Simulation summary

rhombohedral barium magnesium selenide (Ba4MgSe5) in R-3m was studied in r²SCAN, where its a equals 4.538 Å, its unit cell dimension c equals 55.68 Å, its crystallographic density Dx equals 4.858 g/cm3 and its average distance from each atom to its closest neighbor equals 3.185 Å.
Within r²SCAN, hexagonal titanium vanadium boride (TiVB4) in P6/mmm (superlattice, 1/1 stacking) is found to have a mean density of states in a window of roughly ±0.4 eV centred on EF of 0.307 states/eV per atom, a ħω_p (directional average) of 5.662 eV, an in-plane Drude plasma frequency of 5.806 eV, an ωp ∥ c of 5.362 eV, a product of resistivity and electron mean free path, averaged over directions of 8.931 10⁻¹⁶ Ω m² and a ρ0λ within the basal plane of 8.338 10⁻¹⁶ Ω m².
hexagonal CuPd intermetallic in P-6m2 was studied in PET-OMAD-S (machine-learned potential), where its c44 equals 49.92 GPa, its Poisson's ratio (Voigt–Reuss–Hill average) equals 0.344, its isotropic aggregate VP equals 4.872 km s⁻¹, its transverse acoustic velocity vT in polycrystalline form equals 2.373 km s⁻¹ and its Debye temperature ΘD from the average sound velocity equals 336.4 K.
rhombohedral Nb2W3Al intermetallic in R-3m (using the Nb2V3Al cell parameters) was studied in WC, where its calculated band gap equals 0.00 eV.
Within GGA-PBEsol, tetragonal niobium zirconium tantalum silicide (NbZrTa2Si2) in I4mm (remark: without LO-TO splitting) is found to have a top zone-centre optical mode of 398 cm⁻¹.
Within r²SCAN, Y2Si2Se7 in C2/m is found to have a hole eff. mass (directional harmonic avg.) of 0.589 mₑ.
In3GaS2Te4 in P1 was studied in PET-OMat-S (machine-learned potential), where its transverse acoustic velocity vT in polycrystalline form equals 1.550 km s⁻¹ and its Debye temperature ΘD from the average sound velocity equals 157.1 K.
Within LDA, rhombohedral sodium vanadium hydride (Na3VH6) in R-3 (remark: doubtful: it includes the strain energy of another functional's geometry) is found to have a ΔHf of -0.14 eV atom⁻¹.
Cu3Au-type VIr3 (+1.5% axial strain in the [001] direction) was studied in r²SCAN, where its calculated band gap equals 0.00 eV.
hexagonal Nb4AuSiC2 in P-6m2 was studied in GGA-PBEsol, where its room-temperature resistivity equals 50.4 μΩ·cm.
hexagonal BaAg2Sn3 intermetallic in P6/mmm was studied in HSEsol, where its calculated band gap equals 0.00 eV.
Within r²SCAN, hexagonal Ti3Ni2Ag3 intermetallic in P-62m is found to have a calculated band gap of 0.00 eV.
tetragonal lanthanum titanium indium carbide (LaTi2InC) in P4/mmm (using the LaTi2AlC cell parameters) was studied in r²SCAN, where its spin polarization ratio near the Fermi energy equals 30.99 % and its largest atomic spin magnetic moment equals 0.543 μB.
Within GGA-PBEsol, rhombohedral ordered Sn0.9Si0.1 in R3m is found to have a mean density of states in a window of roughly ±0.2 eV centred on EF of 0.074 states/eV per atom.
Within r²SCAN, tetragonal SrRuO3 (SRO) in I4/mcm (-1% axial strain in the [001] direction) is found to have a strain averaged over the two transverse directions of 0.308 %.
Within DD-r2SCANH, rhombohedral potassium yttrium sulfide (KYS2) in R-3m is found to have a calculated Eg^dir of 4.921 eV.
TaNbN2 in Fmmm was studied in HSE, where its mean density of states in a window of roughly ±0.4 eV centred on EF equals 0.423 states/eV per atom.
Hf2Co3Al in R-3m was studied in MS-B86bl, where its mean density of states in a window of roughly ±0.2 eV centred on EF equals 0.714 states/eV per atom.
CuPS3 in P42/mnm (at 8 GPa) was studied in LDA, where its volume equals 16.4 Å³/atom.
Within r²SCAN, Cd4SnSe3Te2 in R3m (on the lattice of Pb4SnSe3Te2) (remark: doubtful: a control may not isolate what it is meant to, or may not be quite as described) is found to have a calculated band gap of 0.45 eV.
V2Ru in P4/mmm was studied in GGA-PBEsol, where its c33 equals 421.7 GPa, its c44 equals 76.87 GPa, its Poisson's ratio (Voigt–Reuss–Hill average) equals 0.335, its isotropic aggregate VP equals 6.619 km s⁻¹, its transverse acoustic velocity vT in polycrystalline form equals 3.294 km s⁻¹ and its Debye temperature ΘD from the average sound velocity equals 468.3 K.
Within r2SCAN+D4, SO2 in Aea2 is found to have a volume of 16.9 Å³/atom. As measured, it has a volume of 18.45 Å³/atom (143 K, diffraction).
CrB-type niobium monoboride in Cmcm (+1.5% shear deformation between [001] and [010]) was studied in r²SCAN, where its mean density of states in a window of roughly ±0.2 eV centred on EF equals 0.227 states/eV per atom, its avg. Fermi velocity vF equals 6.184 10⁵ m/s, its strain energy Es equals 1.614 meV per atom and its shear component of the stress tensor equals 3.001 GPa.
Within HSE, rhombohedral perovskite lanthanum aluminate (+1% axial strain in the [11-20] direction) is found to have a calculated band gap of 5.03 eV. In the lab, unstrained LaAlO3 (perovskite, R-3c) shows a band gap of 5.6 eV.